Computed values

With PBEsol+D3(BJ), we obtain for MgO a calculated minimum vertical band gap of 4.696 eV. In experiments on it, the band gap is 8.0 eV (NaCl type).
With PBE+D3, we obtain for the (001) surface of AgP2 (P21/c) (18.1 Å film) an IP of 5.27 eV.
Calculations on ScCu₃In₂O₆ (C2/m) with DFT-PBEsol yield a minimum interatomic distance of 1.815 Å.
With DFT-PBEsol, we obtain for a two-dimensional crystal of Ga₆Te₄SeS an EA of 3.61 eV.
With PBE+D3(BJ), we obtain for Hᵢ[0] in HfZrSn₂S₈ (P3m1) (36 atoms per supercell) (remark: doubtful) a total spin moment m_s of the cell of 0.392 Bohr magnetons and a maximum local spin moment of 0.058 Bohr magnetons.
With DFT (LDA), we obtain for the (0001) MoRu₃ surface (P6₃/mmc) (film 8.6 angstroms in thickness) a workfunction of 5.04 eV.
With vdW-DF, we obtain for the (101̄0) CoNi₂Si₆ surface (P3̄m1) (film 6.6 angstroms in thickness) (remark: doubtful: it includes the strain energy of another functional's geometry) an E_surf of 1.36 J m-2.
With PET-OMat-S (machine-learned potential), we obtain for Mn_Ti in G-phase Ti₆Ni₁₆Ge₇ (1 out of 6) an energy of substitution of 1.30 eV.
With PBE+D3(BJ), we obtain for a (112̄0)-oriented film of GaAlPSb (around 8 Å in thickness, indices relative to the ordered structure's axes, outermost Sb exchanged for Bi) an IP of 4.76 eV.
Calculations on Rb₃InS₃ (C2/m) with DFT-PBEsol yield a calculated largest E_g near the Fermi energy of 2.332 eV and a calculated HOMO-LUMO gap of 2.332 eV.
Calculations on Zn₃S₂Se (Cc) with HSE06@PBE yield a calculated minimum vertical band gap of 3.211 eV.
With DFT-PBEsol, we obtain for a (111) film of Rb2SbCl6 (about 12 Å thick, with Cs for the outermost Rb) a workfunction of 5.06 eV.
Calculations on the (001) surface of Pd (Fm-3m) (9.8 Å film) with DFT-r2SCAN yield an avg. NN distance r_NN of 2.747 Å, a separation of the film's two opposite outermost atomic planes of 7.745 Å and a minimum interatomic distance of 2.745 Å.
With DFT-PBEsol, we obtain for As_Ge in ordered Si₀.₈₇₅Ge₀.₁₂₅ (Cm) (1 out of 4) a lattice constant a of 14.31 Å, a unit-cell edge length b of 3.858 Å, a cell length c of 6.688 Å, a ⟨d_NN⟩ (dopant site, 4-fold coordination) of 2.427 Å and a relative change in volume per atom of -0.162 %.
Calculations on the (11-20) surface of LuF3 (P-3m1) (7.7 Å film) with DFT-r2SCAN (remark: doubtful: it includes the strain energy of another functional's geometry) yield an E_surf of 0.55 J m-2.
Calculations on the (001) Li surface (Fm3̄m) (film 12.9 angstroms in thickness) with DFT-r2SCAN yield a density of states within about 0.2 eV of the Fermi energy of 0.456 states/eV per atom.
Calculations on HfSi₃C₄ (P3m1) with PET-OMat-S (machine-learned potential) yield a V/N of 11.9 Å³ per atom.
Calculations on the (101̄0) wurtzite InP surface (film 3.6 angstroms in thickness) with HSE06@PBE yield a calculated E_g of 2.53 eV. As measured, InP (P63mc) has a band gap of 1.42 eV (nanostructure, 300 K, photoluminescence).
Calculations on the (100) HfO₂ surface (P4₂/nmc) (film 5.4 angstroms in thickness) with SevenNet-0 (machine-learned potential) yield an E_surf of 1.60 J m-2.
Calculations on the (112̄0) Ti₄InC₂Sb surface (P6̄m2) (film 4.8 angstroms in thickness) with DFT (LDA) yield a workfunction of 4.18 eV.
With DFT-PBE, we obtain for the (010) surface of Ti2HfCN2 (Imm2) (4.3 Å film) a workfunction of 2.71 eV.
Calculations on Vac_Ta[0] in Ta₄GeC₃ (P4̄3m) (64 atoms per supercell) with TPSS yield a density of states within about 0.4 eV of the Fermi energy of 0.423 states/eV per atom.
Calculations on the (001) IrCo₂ surface (C2/c) (film 8.3 angstroms in thickness) with DFT-PBE yield a workfunction of 5.16 eV.
Calculations on AlAs with DFT (LDA) yield a maximum phonon frequency at Γ (simulation cell) of 389.4 cm⁻¹.
With DFT-PBEsol, we obtain for the (112̄0) CoPtNi surface (P3m1) (film 5.2 angstroms in thickness) an avg. NN distance r_NN of 2.383 Å, a separation of the film's two opposite outermost atomic planes of 4.012 Å and a minimum interatomic distance of 2.303 Å.
With LDA (VWN), we obtain for a two-dimensional crystal of WSSe (R3m) (3-layer slab) a calculated E_g of 0.50 eV. Experimentally, WSSe (R3m) has an optical gap of 1.84 eV (film, 1 layer, photoluminescence band centre).
With DFT-PBEsol, we obtain for the (010) SnSi₅ surface (Imm2) (slab thickness 5.9 Å, H-passivated) an IP of 4.33 eV.
Calculations on the (100) TlSe-type TlInS₂ surface (film 11.6 angstroms in thickness) with DFT-r2SCAN yield a calculated minimum vertical band gap of 1.421 eV. In experiments on bulk TlInS2 (layered, C2/c), the smallest direct gap is 2.58 eV (10 K, absorption and reflection spectroscopy).
Calculations on the (0001) WSn₂ surface (P6₂22) (film 5.0 angstroms in thickness) with CHGNet 0.3.0 (machine-learned potential) yield an E_surf of -0.13 J m-2.
With DFT-PBEsol, we obtain for the (100) VNbSe₄ surface (Cmmm) (film 4.3 angstroms in thickness) a workfunction of 5.10 eV.
With DFT-PBEsol, we obtain for the (001) tetragonal scheelite BiVO₄ surface (film 8.7 angstroms in thickness) an IP of 7.19 eV.
Calculations on the (112̄0) ordered Mg₀.₅Zn₀.₅O surface (P3m1) (film 8.2 angstroms in thickness) with HSE06@PBE yield an IP of 7.21 eV.